CoIrSi$_4$ (space group P4/mmm, No. 123) by SevenNet-l3i5 (machine-learned potential) (remark: doubtful: it relaxed to a cell whose proportions differ from the given one's by over 8%; without LO-TO splitting) → highest optical phonon frequency at Γ 385 cm⁻¹
rhombohedral germanium telluride, +1.6% isotropic strain within the (11-20) plane by DFT-LDA (remark: without LO-TO splitting) → highest optical phonon frequency at Γ 143 cm⁻¹ [expt.: unstrained GeTe (rhombohedral, R3m): highest zone-centre phonon = 122 cm⁻¹ (A1 mode, Raman)]
TaNi2 (space group I4/mmm), at 15 GPa by EAM (force field) (remark: doubtful: it relaxed to a cell whose proportions differ from the given one's by over 8%; without LO-TO splitting) → highest optical phonon frequency at Γ 292 cm⁻¹
ordered HgS$_{0.5}$Se$_{0.5}$ (space group P3m1, No. 156), -1% [0001] uniaxial strain by r2SCAN meta-GGA (remark: without LO-TO splitting) → highest optical phonon frequency at Γ 241 cm⁻¹
ordered CoGe$_{0.25}$Si$_{0.75}$ (space group R3, No. 146), under an applied pressure of 3 GPa by DFT (PBE) (remark: without LO-TO splitting) → highest optical phonon frequency at Γ 419 cm⁻¹
gallium(II) sulfide, isolated sheet, biaxial in-plane strain ε = +1.2% by DFT (PBE) (remark: without LO-TO splitting) → highest optical phonon frequency at Γ 349 cm⁻¹
ordered AlP$_{0.5}$As$_{0.25}$Sb$_{0.25}$ (space group Pmm2, No. 25), +2% [010] uniaxial strain, lateral dimensions fixed by SevenNet-l3i5 (machine-learned potential) (remark: without LO-TO splitting) → highest optical phonon frequency at Γ 367 cm⁻¹
hexagonal zinc sulfide by optB88-vdW (remark: without LO-TO splitting) → highest optical phonon frequency at Γ 331 cm⁻¹ [expt.: ZnS (F-43m): highest zone-centre phonon = 277 cm⁻¹ (Raman scattering at room temperature)]
molybdenum disulfide, isolated sheet, +1% uniaxial strain along the shortest lattice vector by PET-OMAD-S (machine-learned potential) (remark: without LO-TO splitting) → highest optical phonon frequency at Γ 460 cm⁻¹
Co$_2$FeNi (space group Pmm2, No. 25) by MACE-MPA-0 (machine-learned potential) (remark: without LO-TO splitting) → highest optical phonon frequency at Γ 243 cm⁻¹
1T-titanium diselenide (space group P-3m1, No. 164), under an applied pressure of 3 GPa by rev-vdW-DF2 (remark: without LO-TO splitting) → highest optical phonon frequency at Γ 316 cm⁻¹
rock-salt chromium nitride by DFT (PBEsol) (remark: not the ground state; without LO-TO splitting) → highest optical phonon frequency at Γ 279 cm⁻¹ [expt.: CrN (Fm-3m): highest zone-centre phonon = 403 cm⁻¹ (film, 300 K, far-infrared ellipsometry)]
Mn$_3$SeTe$_2$ (space group Imm2, No. 44) by SevenNet-0 (machine-learned potential) (remark: without LO-TO splitting) → highest optical phonon frequency at Γ 201 cm⁻¹
La$_2$O$_6$RuTi (space group P4/mmm, No. 123) by MACE-MPA-0 (machine-learned potential) (remark: without LO-TO splitting) → highest optical phonon frequency at Γ 663 cm⁻¹
Ta3NiSi4 (space group Pm) by PET-OMat-S (machine-learned potential) (remark: without LO-TO splitting) → highest optical phonon frequency at Γ 456 cm⁻¹
D022 NbAl3 (space group I4/mmm), +0.75% shear strain between [110] and [001] by PET-OMat-S (machine-learned potential) (remark: without LO-TO splitting) → highest optical phonon frequency at Γ 351 cm⁻¹